DFT results

* Mg3Pd2Cu (P4/mmm, No. 123): DFT (r2SCAN) phonon-limited basal-plane resistivity at 300 K 5.983 μΩ cm, c-axis electron-phonon resistivity at 300 K 5.354 μΩ cm, total EPC strength λ 0.255, electronic mean free path ℓ at 300 K 19.62 nm
* Y2AuGe (Amm2, No. 38): hybrid DFT (HSE06) calculated band gap Eg 0.00 eV
* Ba2SrPbPt2O6 (Cm): hybrid DFT (HSE06) lattice constant a 13.66 angstrom, unit cell dimension b 4.005 angstrom, c lattice constant 7.551 angstrom, density 8.834 g/cm3, mean nearest-neighbour distance 2.200 angstrom, β angle of the conventional unit cell 106.1 degrees
* alpha-SnS (Pnma), -2.25% biaxial strain in the (001) plane: hybrid DFT (HSE06) calculated minimum direct energy gap 1.586 eV [observed: unstrained SnS (alpha-SnS, orthorhombic Pnma): smallest direct gap 1.3 eV (single crystal, 300 K, spectroscopic ellipsometry)]
* Pb4CdSTe4 (R3m, No. 160): hybrid DFT (HSE06) calculated minimum direct energy gap 1.009 eV, hole eff. mass (directional harmonic avg.) 0.200 m₀
* RuCoPbO6 (P312, No. 149), external pressure of 6 GPa: MACE-MPA-0 (machine-learned potential) lowest ω_opt(Γ) (< 0 if imaginary) 66.39 cm^-1
* In3P2As (Imm2, No. 44): DFT (PBEsol) lowest ω_opt(Γ) (< 0 if imaginary) 56.06 cm^-1, directionally averaged lattice thermal conductivity κL at 300 K 36.17 W m-1 K-1, mean κ_lat of the monoisotopic crystal at T = 300 K 36.30 W m-1 K-1
* CsKH2Br4 (I422), on the lattice of CsKH2Cl4: r²SCANh calculated minimum direct energy gap 5.913 eV
* Rb2LiAlF6 (P-3m1, No. 164), -3% (11-20) biaxial strain, out-of-plane dimension fixed: HSE06+BSE electron–hole binding energy of the lowest direct excitonic state 1.631 eV, RI at 589 nm (incl. excitons) 1.470
* CdZnSSe (R3m, No. 160): DFT (r2SCAN) ΔEf -0.83 eV/atom
* AlInSi2S6 (Cm, No. 8), -1.2% [100] uniaxial strain: rVV10 (remark: without LO-TO splitting) highest phonon wavenumber at q = 0 (without LO–TO splitting) 559 cm^-1
* AlB2P2Sb (P3m1): DFT (r2SCAN) lowest ω_opt(Γ) (< 0 if imaginary) 102.2 cm^-1
* chalcopyrite ZnSnAs2, -1% (001) biaxial strain: optPBE-vdW lowest ω_opt(Γ) (< 0 if imaginary) 58.49 cm^-1
* H (Pa-3, No. 205), external pressure of 2 GPa: RS-DDH calculated band gap Eg 13.32 eV [observed: H2 (solid, P63/mmc) at ambient pressure: band gap 15.0 eV (solid molecular hydrogen)]
* FrCs4HBr4 (I4/m), +3% uniaxial strain along [100], other dimensions held: DD-r²SCANH+SOC calculated band gap Eg 5.46 eV
* SnWS4 (P-6m2, No. 187): DFT-LDA (remark: doubtful: it includes the strain energy of another functional's geometry) ΔEf -0.52 eV/atom
* KNa2Au3C6 (C2/m, No. 12): DFT (r2SCAN) effective mass of electrons 0.32 m₀
* SrPb3O4 (I4mm, No. 107): DFT-LDA (remark: doubtful: it relaxed to a cell whose proportions differ from the given one's by over 8%) V/N 18.0 Å³/atom
* VIr2Rh (P4/mmm, No. 123), +1% (110) biaxial strain: BEEF-vdW (remark: without LO-TO splitting) highest phonon wavenumber at q = 0 (without LO–TO splitting) 207 cm^-1
* Hf8CN (Fm-3m, No. 225): hybrid DFT (HSE06) lowest ω_opt(Γ) (< 0 if imaginary) -40.71 cm^-1
* YAlOSe2 (P4/nmm, No. 129): HISS+SOC calculated band gap Eg 2.45 eV
* bct In: AM05 average electron speed at the Fermi level 15.32 10⁵ m/s
* Au2AgIn (C2/m, No. 12): DFT (PBEsol) K0 128 GPa
* CdHgBe4S6 (P3m1): DFT-LDA calculated minimum direct energy gap 0.498 eV